DFT results

Ta2O5 (#12), -1.2% uniaxial strain along [100]; DFT (PBEsol); calculated smallest direct gap 3.288 eV; vs experiment: unstrained Ta2O5 (Amm2): band gap 4.0 eV (powder, diffuse reflectance)
Bi2Pt (#12); DFT (PBEsol); elastic Debye temperature 150.0 K; vs experiment: Bi2Pt (cubic beta phase, Pa-3): Debye temperature 199 K (single crystal, calorimetric, relaxation calorimetry)
Zn4Cd4Se7Te (#25); DFT (LDA) (remark: doubtful: it includes the strain energy of another functional's geometry); formation energy -0.46 eV per atom
InCuAl2O4 (P-6m2); DFT (PBEsol); shear modulus (Hill average) 85.26 GPa; Young's modulus (Hill average) 218.3 GPa; elastic constant C11 302.2 GPa; elastic constant C12 85.68 GPa; elastic constant C13 62.13 GPa; elastic constant C33 492.4 GPa